First-principles data

## Al3Ca8 in C2/m
r2SCAN meta-GGA results
atomic volume: 32 Å³ per atom

## PtY16Si11 in P-4
r2SCAN meta-GGA results
atomic volume: 24 Å³ per atom

## Pr8BiV4O32As3 in I-42m
r2SCAN meta-GGA results
atomic volume: 15 Å³ per atom

## Pd4Mg in I4/m
r2SCAN meta-GGA results
atomic volume: 15 Å³ per atom

## V16BeAg8Ca3O48 in P1
DFT (PBEsol) results
atomic volume: 14 Å³ per atom

## ordered In0.2Al0.8N in Cmc2_1
HSE06 hybrid DFT results
atomic volume: 11 Å³ per atom

## CuCa3Sr3Li8P3N12 in P2_1
HSE06 hybrid DFT results
atomic volume: 12 Å³ per atom

## Ta6Mg7O15 in Pm-3n
r2SCAN meta-GGA results
atomic volume: 11 Å³ per atom

## SmTlSe2 in R-3m
r2SCAN meta-GGA results
atomic volume: 30 Å³ per atom

## Ge4TeSe3 in R-3m
r2SCAN+rVV10 results
atomic volume: 25 Å³ per atom

## ordered ZnSe0.125S0.875 in P3m1
r2SCAN+rVV10 results
atomic volume: 20 Å³ per atom

## ordered Rb4.5Na0.5CuO3 in C2/m
r2SCAN+rVV10 results
atomic volume: 23 Å³ per atom

## keutschite (Cu2AgAsS4)
HSE06+D3 results
atomic volume: 19 Å³ per atom

## ThNF in R-3m
r2SCAN+rVV10 results
atomic volume: 16 Å³ per atom

## LiSr6La2V3O16 in Cm
r2SCAN+U results
atomic volume: 13 Å³ per atom

## Ca3V2O8 in I4122
r2SCAN meta-GGA results
atomic volume: 14 Å³ per atom

## ZnMg2S3 in Cmc2_1
r2SCAN meta-GGA results
atomic volume: 22 Å³ per atom

## Mg7Pt23Au4 in Cmmm
r2SCAN meta-GGA results
atomic volume: 15 Å³ per atom

## potassium strontium vanadate (KSrVO4) in Pnma
r2SCAN meta-GGA results
atomic volume: 15 Å³ per atom
observed: volume = 15.30 Å³/atom (diffraction)

## Ta2BaSe4 in Pbcn
r2SCAN+rVV10 results
atomic volume: 25 Å³ per atom

## zinc sulphide (ZnS) in P6_422
r2SCAN meta-GGA results
atomic volume: 18 Å³ per atom
observed: ZnS (P63mc): volume = 19.81 Å³/atom (diffraction)

## Al4CuBiAg2O12 in Pmmm
r2SCAN meta-GGA results
atomic volume: 10 Å³ per atom

## Ba2Nb7O8Se2 in I4/mmm
r2SCAN meta-GGA results
atomic volume: 16 Å³ per atom

## zinc-blende magnesium selenide in F-43m
HSEsol results
atomic volume: 26 Å³ per atom

## Ta7Ag8TeF48 in Amm2
r2SCAN meta-GGA results
atomic volume: 15 Å³ per atom

## AlMg16La2 in R3m
r2SCAN meta-GGA results
atomic volume: 24 Å³ per atom

## ZrCr2Te4 in P2_1/m
r2SCAN+rVV10 results
atomic volume: 26 Å³ per atom

## argyrodite Cu8SiS6
HSE06 hybrid DFT results
atomic volume: 16 Å³ per atom

## SrBeS2 in I-42d
r2SCAN meta-GGA results
atomic volume: 20 Å³ per atom

## CrV3MoO12 in C2
r2SCAN+U results
atomic volume: 12 Å³ per atom

## WVBiO7 in P-1
r2SCAN+rVV10 results
atomic volume: 13 Å³ per atom

## scandium sesquisulfide (Sc2S3) in Fddd
r2SCAN+rVV10 results
atomic volume: 21 Å³ per atom